At the CHGNet 0.3.0 (machine-learned potential) level, AlB2-type CrB2 (space group P6/mmm) shows a volume of 7.5 Å3/atom. When CrB2 (P6/mmm) is measured, the volume is 7.82 Å³/atom (diffraction).

According to GGA-PBEsol, Hf<sub>2</sub>Ni<sub>4</sub>ZnAl (space group P-3m1) (remark: without LO-TO splitting) has a highest optical phonon frequency at Γ of 365 cm⁻¹.